DFT results

At the rVV10 level, C20H10N4S2 [P-1] (pressure: 3 GPa) (remark: without LO-TO splitting) shows a highest-frequency Γ mode without LO–TO splitting of 3175 cm⁻¹.
At the GGA-PBEsol level, SrPbCr2O8 [I-4m2] (remark: without LO-TO splitting) shows a highest-frequency Γ mode without LO–TO splitting of 897 cm⁻¹.
According to MACE-MPA-0 (machine-learned potential), Zr2PdAu3Al2 [P3m1] (remark: without LO-TO splitting) has a highest-frequency Γ mode without LO–TO splitting of 273 cm⁻¹.
According to SevenNet-0 (machine-learned potential), Ba3SrGe2O6 [P-3m1] (remark: without LO-TO splitting) has a highest-frequency Γ mode without LO–TO splitting of 639 cm⁻¹.
According to PET-OMAD-S (machine-learned potential), AgZn4As3 [R-3m] (remark: without LO-TO splitting) has a highest-frequency Γ mode without LO–TO splitting of 214 cm⁻¹.
According to GGA-PBEsol, IrMo4Al5 [P4/mmm] (remark: without LO-TO splitting) has a highest-frequency Γ mode without LO–TO splitting of 363 cm⁻¹.
According to BEEF-vdW, KHI2 [R-3m] (remark: without LO-TO splitting) has a highest-frequency Γ mode without LO–TO splitting of 637 cm⁻¹.
According to SevenNet-l3i5 (machine-learned potential), Co7SnAl4 [P-3m1] (remark: without LO-TO splitting) has a highest-frequency Γ mode without LO–TO splitting of 336 cm⁻¹.
At the GGA-PBEsol level, HfZr2Pt4Ge2Si2 [Immm] (remark: without LO-TO splitting) shows a highest-frequency Γ mode without LO–TO splitting of 375 cm⁻¹.
At the MACE-MPA-0 (machine-learned potential) level, Ta2NbW8 [C2/m] (remark: without LO-TO splitting) shows a highest-frequency Γ mode without LO–TO splitting of 237 cm⁻¹.
At the r2SCAN+D3(BJ) level, AsFBr2 [Cm] (remark: without LO-TO splitting) shows a highest-frequency Γ mode without LO–TO splitting of 576 cm⁻¹.
According to MACE-MPA-0 (machine-learned potential), Co2Ag3Al2 [C2/m] (remark: without LO-TO splitting) has a highest-frequency Γ mode without LO–TO splitting of 321 cm⁻¹.
According to PET-OMat-S (machine-learned potential), HgCd6S7 [R3m] (remark: without LO-TO splitting) has a highest-frequency Γ mode without LO–TO splitting of 281 cm⁻¹.
At the rigid-ion Morse (force field) level, rhombohedral zinc germanate (uniaxial strain ∥ [0001]: -3%) (remark: without LO-TO splitting) shows a highest-frequency Γ mode without LO–TO splitting of 894 cm⁻¹. Experiment gives unstrained Zn2GeO4 (R-3) a highest zone-centre phonon of 802 cm⁻¹ (micro-Raman).
According to r²SCAN, MgTaAg6 [P4/mmm] (remark: without LO-TO splitting) has a highest-frequency Γ mode without LO–TO splitting of 215 cm⁻¹.
According to LDA, VNi3 [P63/mmc] (remark: without LO-TO splitting) has a highest-frequency Γ mode without LO–TO splitting of 316 cm⁻¹.